Simulation summary

[r²SCAN+rVV10] monoclinic Ga7Se10 (C2): volume = 24.8 Å³/atom
[r2SCAN meta-GGA] orthorhombic TiSn2 (Fddd): volume = 22.4 Å³/atom
[r²SCAN+U] orthorhombic barium ruthenium trioxide (BaRuO3) (Pna21): volume = 15.1 Å³/atom; vs measured: BaRuO3 (R-3m): volume = 13.78 Å³/atom (diffraction)
[DFT (PBEsol)] monoclinic Pd4Al3Sn (P21): volume = 15.2 Å³/atom
[r²SCAN+rVV10] triclinic CsCdZn3Ga3Al2Te3Se9 (P1): volume = 27.0 Å³/atom
[r2SCAN meta-GGA] La2BeGeO6 (Fm-3m): volume = 10.7 Å³/atom
[r2SCAN meta-GGA] rhombohedral Si5P3H (R3m): volume = 20.6 Å³/atom
[r2SCAN meta-GGA] trigonal Sr3Ga3Ge2TaO14 (P321): volume = 13.6 Å³/atom
[r2SCAN meta-GGA] monoclinic CsBi3O5 (P21/c): volume = 20.6 Å³/atom
[r²SCAN+rVV10] monoclinic Ra6AgS5 (P21/m): volume = 37.0 Å³/atom
[r2SCAN meta-GGA] cubic PdAlSi (F-43m): volume = 16.1 Å³/atom
[r2SCAN meta-GGA] orthorhombic TaNi2Ir (Cmcm): volume = 13.0 Å³/atom
[r²SCAN+rVV10] monoclinic Ag2In2TeSe3 (C2): volume = 29.0 Å³/atom
[r2SCAN meta-GGA] rhombohedral Ba2BeAl2Si3O12 (R3): volume = 14.4 Å³/atom
[r2SCAN meta-GGA] orthorhombic NaCaCuSi (Pmmn): volume = 20.6 Å³/atom
[r2SCAN meta-GGA] tetragonal Zr3Ag2Zn2 (I4/mmm): volume = 18.6 Å³/atom
[DFT (PBEsol)] eta-Nb3Ni2Si: volume = 14.2 Å³/atom
[DFT (PBEsol)] hexagonal LiAl3 (P63/mmc): volume = 16.1 Å³/atom
[r2SCAN meta-GGA] hexagonal lutetium carbodiimide (Lu2(CN2)3) (P6/mmm): volume = 16.7 Å³/atom; vs measured: Lu2(CN2)3 (R32): volume = 15.16 Å³/atom (293 K, diffraction)
[r²SCAN+U] monoclinic V2Si4O13 (C2): volume = 15.5 Å³/atom
[r²SCAN+U] monoclinic Y2AlCrO6 (P21/c): volume = 10.6 Å³/atom
[HSE06 hybrid DFT] hexagonal LaY2In3O9 (P63): volume = 14.4 Å³/atom
[r²SCAN+rVV10] cubic Y2Pd2O7 (Fd-3m): volume = 11.8 Å³/atom
[r²SCAN+rVV10] orthorhombic CuAsO2 (Pbcm): volume = 13.9 Å³/atom
[r2SCAN meta-GGA] LaC6N9 (Cmcm): volume = 15.1 Å³/atom
[HSE06 hybrid DFT] tetragonal K3Mg3H2F7 (P4/mmm): volume = 12.9 Å³/atom
[r2SCAN meta-GGA] hexagonal gadolinium indate (GdInO3) (P63cm): volume = 14.4 Å³/atom; vs measured: volume = 14.27 Å³/atom (273 K, diffraction)
[r2SCAN meta-GGA] CuAu-ordered copper aluminium disulphide: volume = 18.3 Å³/atom; vs measured: CuAlS2 (I-42d): volume = 18.38 Å³/atom (diffraction)
[r2SCAN meta-GGA] monoclinic Na8Mg9Al6SiP16 (Cm): volume = 20.8 Å³/atom
[r2SCAN meta-GGA] cubic NaBaAlWO6 (F-43m): volume = 11.6 Å³/atom
[r²SCAN+rVV10] tetragonal Sr2SbS2 (P4/nmm): volume = 28.3 Å³/atom
[r²SCANh] tetragonal BiCu23GaAs7S32 (P-42m): volume = 18.6 Å³/atom